First-principles data

According to GAM, ZnPbSn2P3Sb (P1) ((100) plane strained biaxially by -1%) has a theoretical band gap of 0.2 eV. At the mBEEF level, Ca2PdPtN2 (Pmmm) shows a theoretical band gap of 0.0 eV. At the MS2 level, Ba6Se3TeS2 (C2/m) shows a theoretical band gap of 2.2 eV. At the rev-vdW-DF2 level, Pb3Zn2S5 (R-3m) shows a theoretical band gap of 0.2 eV. According to WC+SOC, Ag3ZnIn2 (P4/mmm) has a theoretical band gap of 0.0 eV. According to HISS, Co2PtNiAlSi (I212121) has a theoretical band gap of 0.0 eV. According to r²SCAN, CdSc2Ag (P4/mmm) (in the CdY2Ag lattice) has a theoretical band gap of 0.0 eV. According to N12, barium monosilicide (BaSi) (Imma) (in the BaAl lattice) has a theoretical band gap of 0.0 eV. At the HSE level, InSnSb (P63mc) (+2.4% [0001] uniaxial strain) shows a theoretical band gap of 0.0 eV. At the HSE level, Tl2CdF4 (I4/mmm) shows a theoretical band gap of 4.9 eV. At the HSE level, RbGaGe (P63/mmc) shows a theoretical band gap of 0.6 eV. According to DD-RSH-CAM, r-boron nitride (R3m) has a theoretical band gap of 6.4 eV. As measured, it has an optical gap of 5.95 eV (3-layer polytype, 8 K, micro-photoluminescence). At the HSE level, PbRuTeO6 (P312) (at 2.5 GPa) shows a theoretical band gap of 1.7 eV. At the r²SCAN level, ZnAlAsS (R3m) ((0001) plane strained biaxially by -1.2%) shows a theoretical band gap of 1.8 eV. At the AM05 level, Ba3Ca (Fm-3m) shows a theoretical band gap of 0.0 eV. At the r2SCAN+SOC level, BaAg2 (P6/mmm) shows a theoretical band gap of 0.0 eV. At the HSE level, Ba2Mg4Se5S (C2) shows a theoretical band gap of 2.5 eV. At the HISS level, TaNbAl6 (P4/mmm) (in the TaNbW6 lattice) shows a theoretical band gap of 0.0 eV. At the TPSS level, Ba2SnNbO6 (Fm-3m) (in the Ba2SnBiO6 lattice) shows a theoretical band gap of 0.0 eV. According to PBE0, calcium tetrafluoroberyllate (CaBeF4) (I41/a) (applied [110]–[001] shear of +3.6%) has a theoretical band gap of 11.1 eV. According to HSE, Au3Sn6BiSb2 (C2/m) (+1.5% [001] uniaxial strain) has a theoretical band gap of 0.0 eV. According to HSE, chalcopyrite cadmium silicon diarsenide (applied [110]–[001] shear of +1.5%) has a theoretical band gap of 1.4 eV. Measurements on unstrained CdSiAs2 (chalcopyrite, I-42d) find a band gap of 1.6 eV (298 K). According to DFT-LDA, InGa2AlP4 (P-42m) ((001) plane strained biaxially by +0.5%) has a theoretical band gap of 1.2 eV. According to WC, MgRh2Ga (Fm-3m) has a theoretical band gap of 0.0 eV. At the HSE level, Ag2CdGeSeTe3 (Cm) (-1% [100] uniaxial strain) shows a theoretical band gap of 0.6 eV. According to GGA-PBEsol, NaPtAgGe2 (I-4m2) has a theoretical band gap of 0.0 eV. According to DFT-LDA, InAl2PAs2 (P3m1) (-1% [0001] uniaxial strain) has a theoretical band gap of 0.9 eV. At the AM05 level, Ti2TaMo3 (Pm) shows a theoretical band gap of 0.0 eV. At the PBE0 level, ScZnAlO4 (R3m) (-3.6% [0001] uniaxial strain) shows a theoretical band gap of 5.9 eV. According to HISS, Pb3Sn2Se5 (R-3m) has a theoretical band gap of 0.4 eV. At the DD-r2SCANH level, BaSr3Mg2As4 (Cm) (+1.5% [001] uniaxial strain) shows a theoretical band gap of 2.0 eV. At the r2SCAN+rVV10 level, Ga7P2As4Sb (R3m) shows a theoretical band gap of 0.2 eV.